| Crystal | Symmetry | Case | Theory | Remark | Result | experiment |
|---|---|---|---|---|---|---|
| rhombohedral La1 P1 S1 Sc1 | R3m | lattice fixed to that of LaYPS | r2SCAN | - | mean nearest-neighbor separation 2.824 angstrom; ⟨d⟩ from the Sc site to its 6 NNs 2.789 angstrom | - |
| WTiAl10 | P312 | - | HSE06 | - | density of electronic states g(E) within roughly 0.4 eV on either side of the Fermi level 0.389 states/eV per atom | - |
| monoclinic Al8 P5 Sb3 | Pm | (010)-plane biaxial strain: +0.75% | MACE-MPA-0+D3(BJ) (machine-learned potential) | - | lowest ω_opt(Γ) (< 0 if imaginary) 48.22 1/cm | - |
| orthorhombic Ag2 O2 S1 | Fdd2 | - | AM05 | doubtful: it includes the strain energy of another functional's geometry | energy relative to the composition-weighted average of Ag2O3 and Ag2S3 in their Fdd2 forms 52.74 meV/atom | - |
| wurtzite InAs | P63mc | uniaxially strained by +1.6% along [0001] | GFN1-xTB (tight binding) | without LO-TO splitting | top zone-centre optical mode 230 1/cm | InAs (P63mc): highest zone-centre phonon = 217.2 cm⁻¹ (nanostructure, 78 K, Raman scattering) |
| tetragonal As1 Mg2 Na2 Sb1 | P4mm | - | PBEsol+D3 | - | calculated min. direct gap 0.800 eV | - |
| VBiO5 | C2/c | - | r2SCAN | - | total (electronic + ionic) dielectric constant 13 | - |
| LuWO4 | P2/c | at 10 GPa | HSEsol | doubtful: the run may have ended in a false, metastable or unconverged electronic or spin state | density of electronic states g(E) within roughly 0.4 eV on either side of the Fermi level 0.217 states/eV per atom | - |
| tetragonal Ba1 Ni2 O7 Sn2 | I4/mmm | - | HSE06 | not the ground state | calculated bandgap energy 2.5 eV | - |
| rhombohedral C4 Mo3 Ti4 W1 | R3m | - | PBEsol | - | E_form -0.4 eV atom⁻¹ | - |
| tetragonal O4 V3 | I4/mmm | - | rVV10 | doubtful | magnetic moment per atom 0.2 μ_B/atom | - |
| trigonal Mg2 S3 Se1 Zn2 | P3m1 | - | HSE06 | - | volume per atom 22 Å³ per atom | - |
| triclinic Li2 S1 Se5 V2 | P1 | - | PBEsol | doubtful: it relaxed to a cell whose proportions differ from the given one's by over 8% | conduction-band effective mass 1.47 m_0 | - |
| trigonal As3 Ga4 In2 Sb3 | P3m1 | - | PET-OMat-S (machine-learned potential) | - | bulk modulus 47 GPa | - |
| monoclinic Al2 In1 N4 Sc1 | C2/m | (100)-plane biaxial strain: +1.6%, cell clamped out of plane | PET-OMat-S (machine-learned potential) | - | elastic strain energy 7.997 meV/atom; direction-averaged in-plane stress σ_ip (positive for tension) 7.538 GPa | - |
| Ba2Sr7CaMg2 | I4mm | - | MACE-MPA-0 (machine-learned potential) | - | Voigt–Reuss–Hill shear modulus 8.30 GPa; Hill Young's modulus E_H 20.74 GPa; maximum phonon frequency at Γ (simulation cell) 155.4 1/cm; energy relative to the composition-weighted average of BaCa4Mg and BaSr4Mg in their P4/mmm forms 2.764 meV/atom; ν_VRH 0.250; polycrystalline longitudinal elastic wave velocity v_l 3.004 km s⁻¹ | - |